Within HSE06, VSiSb (space group P4/nmm) is found to have a theoretical bandgap of 0.00 eV.
AlB2-type BaGa2 (space group P6/mmm) was studied in r2SCAN, where its D(E) averaged from about 0.4 eV below to about 0.4 eV above EF equals 0.528 states/eV per atom, its ħω_p (directional average) equals 2.965 eV, its intraband plasma frequency ωp (E ∥ ab) equals 3.423 eV, its Drude ħω_p (c-axis component) equals 1.716 eV, its mean ρ0 × λ over crystal directions equals 25.54 10⁻¹⁶ Ω m² and its bulk resistivity × MFP, basal plane equals 19.46 10⁻¹⁶ Ω m².
Within r2SCAN, Al3 Ga1 W4 Zr4 (space group Amm2, no. 38) (remark: without LO-TO splitting) is found to have an ω_max(Γ) of 367 cm^-1.
Within HSE06, Cu3 Rb1 Se2 (space group P-3m1, no. 164) is found to have a theoretical bandgap of 2.70 eV.
Measurements on Rh (Fm-3m) find a volume of 13.75 Å³/atom (diffraction). Within GFN1-xTB (tight binding), metallic rhodium (Rh) (space group R-3m, no. 166) is found to have a cell volume per atom of 14.3 Å^3/atom.
Within PBEsol, Ruddlesden-Popper dibarium stannate (+1.6% (001) biaxial strain, out-of-plane dimension fixed) (remark: without LO-TO splitting) is found to have an ω_max(Γ) of 542 cm^-1.
SnAuAgIn (space group P42/mmc) was studied in HSE06, where its theoretical bandgap equals 0.00 eV.
Within PBEsol, Br1 Cl1 H2 O2 Pb1 Sr1 (space group Cm, no. 8) (uniaxial strain ∥ [100]: +3%) is found to have a total (electronic + ionic) dielectric constant of 13.9.
In the lab, unstrained KNbO3 (R3m) shows a highest zone-centre phonon of 600 cm⁻¹ (A1(TO) frequency). rhombohedral potassium metaniobate ((11-20) biaxial strain, ε = +0.8%) was studied in PBEsol (remark: without LO-TO splitting), where its ω_max(Γ) equals 574 cm^-1.
Within r²SCAN+rVV10, As1 Ca4 N1 Te1 (space group Cmcm, no. 63) is found to have a cell volume per atom of 24.3 Å^3/atom.
Ga1 O3 Sc1 (space group P63/mmc, no. 194) was studied in CHGNet 0.3.0 (machine-learned potential) (remark: without LO-TO splitting), where its ω_max(Γ) equals 653 cm^-1.
Heusler MnFe2Ge was studied in PBEsol, where its enthalpy of formation equals -0.17 eV per atom.
Within PBEsol, Ba1 Cd2 La4 O10 Sr1 (space group I422, no. 97) (remark: doubtful) is found to have a directional harmonic mean hole mass ⟨1/mh*⟩⁻¹ of 1.182 mₑ.
Ag1 Ge2 Li1 Sr1 (space group I-4m2, no. 119) (lattice fixed to that of SrAgCuGe2) was studied in r2SCAN (remark: without LO-TO splitting), where its ω_max(Γ) equals 377 cm^-1.
Within r²SCAN+rVV10, Ag2 Bi2 O2 S1 Se1 (space group P4mm, no. 99) is found to have a directional harmonic mean hole mass ⟨1/mh*⟩⁻¹ of 0.463 mₑ.
Experimentally, Mn2AlB2 (Cmmm) has an ordered moment of 0.71 μB (for Mn, 1.6 K, neutron powder diffraction). Within WC, Mn2AlB2 MAB phase (space group Cmmm) is found to have a D(E) averaged from about 0.4 eV below to about 0.4 eV above EF of 0.583 states/eV per atom, a spin polarization near the Fermi level of 17.73 % and a largest local magnetic moment (spin contribution) of 0.406 μB.